B3 aluminum antimonide / GGA-PBE / volume 30.1 A^3/atom [experimental value: volume 28.86 Å³/atom (diffraction)]
ordered Hf₀.₂₅Zr₀.₂₅Ti₀.₅Si in Pm, #6, -1% biaxial strain in the (001) plane / PET-OMat-S (machine-learned potential) / volume 16.1 A^3/atom
ordered Sn₀.₂₅Si₀.₇₅ in P2₁/m, #11 / GFN1-xTB (tight binding) / volume 23.8 A^3/atom
Sn2ZrTiO6 in P4mm / SevenNet-l3i5 (machine-learned potential) / volume 14.4 A^3/atom
Fe4 O8 Sr2 Y1 in Cmmm, #65 / PBE+U / volume 13.9 A^3/atom
Lu1 O7 Sc1 Si2 in C2, #5, +2.4% biaxial strain in the (100) plane / MACE-MPA-0 (machine-learned potential) / volume 12.6 A^3/atom
Al2 C4 Nb3 Ti3 in P3̄m1, #164 / GGA-PBE / volume 13.2 A^3/atom
Cs1 Hg1 Se3 Y1 in Cmcm, #63, +1% biaxial strain in the (001) plane / GGA-PBEsol / volume 31.0 A^3/atom [experimental value: unstrained Cs1 Hg1 Se3 Y1 (Cmcm): volume 30.65 Å³/atom (153 K, diffraction)]